Calculated properties

| Formula | Space group | Case | Theory | Remark | Result | observed |
|---|---|---|---|---|---|---|
| Na$_2$ZrSeO$_6$ | #148 | in the Na$_2$ZrTeO$_6$ lattice | MACE-MPA-0 (machine-learned potential) | - | G$_{Hill}$ 51.73 GPa; polycrystalline Young's modulus (Hill) 130.2 GPa; C$_{11}$ 169.3 GPa; C$_{12}$ 47.02 GPa; C$_{13}$ 55.45 GPa; C$_{33}$ 152.8 GPa | - |
| ZnCdSi$_2$As$_4$ | #82 | - | MACE-MPA-0 (machine-learned potential) | - | G$_{Hill}$ 26.32 GPa; polycrystalline Young's modulus (Hill) 69.95 GPa; C$_{11}$ 97.97 GPa; C$_{12}$ 59.28 GPa; C$_{13}$ 55.62 GPa; C$_{33}$ 79.98 GPa | - |
| TaWV2C4 | C2/m | - | r2SCAN | - | G$_{Hill}$ 211.8 GPa; polycrystalline Young's modulus (Hill) 522.1 GPa; isotropic Poisson ratio (VRH) 0.232; isotropic aggregate V$_P$ 7.499 km/s; shear sound speed (polycrystalline) 4.428 km/s; Debye temperature (elastic) 680.5 K | - |
| Ti2Au2AlIn | P-4m2 | - | LDA | - | G$_{Hill}$ 55.64 GPa; polycrystalline Young's modulus (Hill) 146.8 GPa; C$_{11}$ 218.6 GPa; C$_{12}$ 79.98 GPa; C$_{13}$ 108.3 GPa | - |
| Zr$_3$In | #194 | - | MACE-MPA-0 (machine-learned potential) | - | G$_{Hill}$ 35.98 GPa; polycrystalline Young's modulus (Hill) 96.16 GPa; C$_{11}$ 134.9 GPa; C$_{12}$ 88.93 GPa; C$_{13}$ 62.68 GPa; C$_{33}$ 184.4 GPa | - |
| MgZnSn$_2$As$_4$ | #40 | - | SevenNet-0 (machine-learned potential) | - | G$_{Hill}$ 14.04 GPa; polycrystalline Young's modulus (Hill) 38.11 GPa; frequency of the highest optical mode at Γ in the computed cell 284.3 1/cm; total-energy difference E − E(ordered I$\bar{4}$) 20.03 meV per atom; isotropic Poisson ratio (VRH) 0.358; isotropic aggregate V$_P$ 3.664 km/s | - |
| Ag$_4$Au$_5$Pd | #10 | - | EAM (force field) | - | G$_{Hill}$ 35.06 GPa; polycrystalline Young's modulus (Hill) 97.25 GPa; isotropic Poisson ratio (VRH) 0.387; isotropic aggregate V$_P$ 3.531 km/s; shear sound speed (polycrystalline) 1.516 km/s; Debye temperature (elastic) 200.0 K | - |
| MgHg$_3$Se$_3$Te | #156 | - | r2SCAN | - | G$_{Hill}$ 13.63 GPa; polycrystalline Young's modulus (Hill) 37.25 GPa; C$_{11}$ 65.49 GPa; C$_{12}$ 40.05 GPa; C$_{13}$ 32.46 GPa; C$_{33}$ 76.61 GPa | - |
| Ge$_4$S$_3$Te | #12 | - | PET-OMat-S (machine-learned potential) | - | G$_{Hill}$ 28.04 GPa; polycrystalline Young's modulus (Hill) 71.54 GPa; isotropic Poisson ratio (VRH) 0.275; isotropic aggregate V$_P$ 4.307 km/s; shear sound speed (polycrystalline) 2.398 km/s; Debye temperature (elastic) 284.2 K | - |
| C$_{28}$H$_{26}$Pb$_2$ | #2 | - | SevenNet-0+D3(BJ) (machine-learned potential) | - | G$_{Hill}$ 3.45 GPa; polycrystalline Young's modulus (Hill) 9.31 GPa; isotropic Poisson ratio (VRH) 0.350 | - |
| Pt$_5$Li | #123 | - | PET-OMat-S (machine-learned potential) | - | G$_{Hill}$ 49.38 GPa; polycrystalline Young's modulus (Hill) 130.2 GPa; C$_{11}$ 284.7 GPa; C$_{12}$ 63.16 GPa; C$_{13}$ 93.77 GPa; C$_{33}$ 111.4 GPa | - |
| V$_4$TaIr$_5$ | #123 | - | MACE-MPA-0 (machine-learned potential) | - | G$_{Hill}$ 116.4 GPa; polycrystalline Young's modulus (Hill) 304.4 GPa; C$_{11}$ 471.1 GPa; C$_{12}$ 126.4 GPa; C$_{13}$ 192.2 GPa; C$_{33}$ 409.2 GPa | - |
| TiIr$_2$Ga | #139 | - | PET-OMat-S (machine-learned potential) | - | G$_{Hill}$ 87.40 GPa; polycrystalline Young's modulus (Hill) 232.2 GPa; C$_{11}$ 307.8 GPa; C$_{12}$ 185.9 GPa; C$_{13}$ 188.7 GPa; C$_{33}$ 290.3 GPa | - |
| CdGeAs$_2$ | #38 | - | PET-OMAD-S (machine-learned potential) | - | G$_{Hill}$ 14.97 GPa; polycrystalline Young's modulus (Hill) 41.11 GPa; isotropic Poisson ratio (VRH) 0.373; isotropic aggregate V$_P$ 3.689 km/s; shear sound speed (polycrystalline) 1.660 km/s; Debye temperature (elastic) 189.2 K | CdGeAs2 (I-42d): shear modulus = 28 GPa, Young's modulus = 76 GPa, Poisson's ratio = 0.315, longitudinal speed of sound = 3.78 km/s; CdGeAs2 (chalcopyrite, I-42d): Debye temperature = 257 K (4.2 K, from elastic constants) |
| SrZn$_2$PbTe$_4$ | #10 | - | PBEsol | - | G$_{Hill}$ 15.40 GPa; polycrystalline Young's modulus (Hill) 41.71 GPa; isotropic Poisson ratio (VRH) 0.354; isotropic aggregate V$_P$ 3.162 km/s; shear sound speed (polycrystalline) 1.502 km/s; Debye temperature (elastic) 164.8 K | - |
| MgAl$_2$PbO$_6$ | #146 | in the MgAl$_2$GeO$_6$ lattice | MACE-MPA-0 (machine-learned potential) | - | G$_{Hill}$ 107.9 GPa; polycrystalline Young's modulus (Hill) 284.9 GPa; C$_{11}$ 464.0 GPa; C$_{12}$ 244.9 GPa; C$_{13}$ 174.5 GPa; C$_{33}$ 324.7 GPa | - |
| MgIn$_2$Se$_2$S$_2$ | #5 | - | r2SCAN | - | G$_{Hill}$ 16.88 GPa; polycrystalline Young's modulus (Hill) 43.41 GPa; isotropic Poisson ratio (VRH) 0.286; isotropic aggregate V$_P$ 3.671 km/s; shear sound speed (polycrystalline) 2.010 km/s | - |
| CoPdNi5 | Imm2 | - | EAM (force field) | - | G$_{Hill}$ 65.95 GPa; polycrystalline Young's modulus (Hill) 174.7 GPa; isotropic Poisson ratio (VRH) 0.324; isotropic aggregate V$_P$ 5.197 km/s; shear sound speed (polycrystalline) 2.651 km/s; Debye temperature (elastic) 390.7 K | - |
| RbMgAuTe$_2$ | #119 | - | PBEsol+D3(BJ) | doubtful: the cell is unstable against strain in DFT | G$_{Hill}$ 14.24 GPa; polycrystalline Young's modulus (Hill) 37.70 GPa; C$_{11}$ 68.48 GPa; C$_{12}$ 18.72 GPa; C$_{13}$ 22.34 GPa; C$_{33}$ 57.39 GPa | - |
| BaV$_3$O$_8$ | #12 | - | SevenNet-0 (machine-learned potential) | - | G$_{Hill}$ 23.66 GPa; polycrystalline Young's modulus (Hill) 60.03 GPa; isotropic Poisson ratio (VRH) 0.268; isotropic aggregate V$_P$ 4.535 km/s; shear sound speed (polycrystalline) 2.551 km/s; Debye temperature (elastic) 336.0 K | - |
| Li2BaPH | Cmcm | - | SevenNet-0 (machine-learned potential) | - | G$_{Hill}$ 22.98 GPa; polycrystalline Young's modulus (Hill) 57.00 GPa; isotropic Poisson ratio (VRH) 0.240; isotropic aggregate V$_P$ 4.516 km/s; shear sound speed (polycrystalline) 2.642 km/s; Debye temperature (elastic) 329.9 K | - |
| Hf$_2$Ta$_5$ | #139 | - | MACE-MPA-0 (machine-learned potential) | - | G$_{Hill}$ 31.64 GPa; polycrystalline Young's modulus (Hill) 88.69 GPa; C$_{11}$ 165.3 GPa; C$_{12}$ 132.7 GPa; C$_{13}$ 140.5 GPa; C$_{33}$ 211.0 GPa | - |
| PdMn$_2$B | #63 | - | PET-OMat-S (machine-learned potential) | not the ground state | G$_{Hill}$ 77.31 GPa; polycrystalline Young's modulus (Hill) 201.1 GPa; isotropic Poisson ratio (VRH) 0.300; isotropic aggregate V$_P$ 5.638 km/s; shear sound speed (polycrystalline) 3.012 km/s; Debye temperature (elastic) 449.5 K | - |
| Ru$_2$Cu$_3$PtAl$_6$ | #123 | - | PET-OMat-S (machine-learned potential) | - | G$_{Hill}$ 68.63 GPa; polycrystalline Young's modulus (Hill) 178.6 GPa; C$_{11}$ 210.4 GPa; C$_{12}$ 119.7 GPa; C$_{13}$ 119.5 GPa; C$_{33}$ 207.4 GPa | - |